Calculations on Al2CdTe4 [I-42m, #121] with DD-r²SCANH with spin-orbit coupling yield a theoretical band gap of 2.29 eV.

With r²SCAN+rVV10, we obtain for IrLaGe3 [I4mm, #107] a theoretical band gap of 0.00 eV. In the lab, IrLaGe3 (I4mm) shows a band gap of 0 eV (a metal, no gap).

Calculations on AgPo2Br [P2_1/c, #14] with r²SCAN+rVV10 yield a theoretical band gap of 0.82 eV.

With r²SCAN, we obtain for CaSc3CO3 [P4/mmm] a theoretical band gap of 0.00 eV.